Task: estimate the PET-OMAD-S (machine-learned potential) result for hexagonal diamond Sn.
Answer: volume per atom 35 A^3/atom
Experiment gives Sn (I41/amd) a volume of 27.06 Å³/atom (298 K, diffraction).

Task: estimate the PET-OMat-S (machine-learned potential) result for Zn$_5$Hg$_2$CdS$_8$ [Pm].
Answer: volume per atom 22 A^3/atom

Q: What does PET-OMat-S (machine-learned potential) give for GaAu$_2$Li$_4$P [Cm]?
A: The volume per atom is 15 A^3/atom.

Task: estimate the GGA-PBEsol result for MgHfTiO5 [Amm2].
Answer: volume per atom 12 A^3/atom

Q: What does PET-OMat-S (machine-learned potential) give for NiCo [P4/mmm]?
A: The volume per atom is 11 A^3/atom.

Task: estimate the GGA-PBEsol result for CoNi3Al4 [Im-3m].
Answer: volume per atom 12 A^3/atom

Task: estimate the MACE-MPA-0 (machine-learned potential) result for ZrYbSi$_2$ [Amm2].
Answer: volume per atom 20 A^3/atom

Task: estimate the WC result for rock-salt SrTe [Fm-3m].
Answer: volume per atom 36 A^3/atom